In the lab, unstrained KNbO3 (R3m) shows a highest zone-centre phonon of 600 cm⁻¹ (A1(TO) frequency). PBEsol gives rhombohedral perovskite KNbO<sub>3</sub> (under biaxial strain of +2.4% in the (11-20) plane) (remark: without LO-TO splitting) a top zone-centre optical mode of 593 cm-1.
SevenNet-l3i5 (machine-learned potential) gives monoclinic Mo<sub>3</sub>Ni<sub>2</sub> (C2/m) (remark: without LO-TO splitting) a top zone-centre optical mode of 223 cm-1.
PBEsol predicts that trigonal Au<sub>2</sub>ZnGa<sub>2</sub> (P-3m1) (using the Pt<sub>2</sub>ZnGa<sub>2</sub> cell parameters) (remark: without LO-TO splitting) has a top zone-centre optical mode of 233 cm-1.
Experimentally, LiInS2 (Pna21) has a highest zone-centre phonon of 400.4 cm⁻¹ (single crystal, polarized infrared reflectivity fit). PBEsol gives rhombohedral LiInS<sub>2</sub> (R-3m) (remark: without LO-TO splitting) a top zone-centre optical mode of 309 cm-1.